Computed values

[PBE+D3(BJ)] HfPI in P3m1, trigonal: shear modulus (Hill average) = 24.82 GPa, Young's modulus (Hill average) = 59.68 GPa, elastic constant C11 = 100.8 GPa, elastic constant C12 = 21.96 GPa, elastic constant C13 = 7.70 GPa
[PET-OMAD-S (machine-learned potential)] B1 BeTe: bulk modulus = 61 GPa; vs measured: BeTe (F-43m): bulk modulus 66.8 GPa
[GGA-PBEsol] HfAl in P-6m2, -2% uniaxial strain along [1-100]: density of states within about 0.2 eV of the Fermi level = 1.037 states/eV per atom, mean Fermi velocity = 3.877 10⁵ m/s, energy relative to the unstrained cell = 0.878 meV/atom, uniaxial stress, positive in tension = -0.933 GPa
[GGA-PBEsol] SiGe in R3m: hole mass (harmonic mean over directions) = 0.176 m_e
[GGA-PBE] MnPtS2 in C2/m, monoclinic: volume = 18 Å³ per atom
[PET-MAD-S 1.6 (machine-learned potential)] NbWO4 in I-4m2, tetragonal: lowest optical phonon at the zone centre (negative if imaginary) = 117.7 cm⁻¹
[GGA-PBE] thortveitite-type Y2Si2O7: volume = 13 Å³ per atom; vs measured: volume 12.92 Å³/atom (280 K, diffraction)
[optB88-vdW] HfZrCN in P3m1, trigonal: lowest optical phonon at the zone centre (negative if imaginary) = 154.9 cm⁻¹
[r2SCAN meta-GGA] Ca2NH in P-6m2, hexagonal, under an applied pressure of 6 GPa: lattice constant a = 4.017 Å, lattice constant c = 4.705 Å, density = 2.404 g/cm³, mean distance to the nearest neighbour = 2.319 Å, mean distance from the N site to its 5 nearest neighbours = 2.333 Å
[GGA-PBEsol] B1 PbTe: formation energy = -0.4 eV per atom; vs measured: formation enthalpy -73.2 kJ/mol (B1, 298 K)
[PET-OMat-S (machine-learned potential)] TiSi3O8 in Immm, orthorhombic: volume = 9 Å³ per atom
[GGA-PBEsol] Li2ZrWO6 in R3, rhombohedral, (0001) biaxial strain, ε = -0.5%: volume = 11 Å³ per atom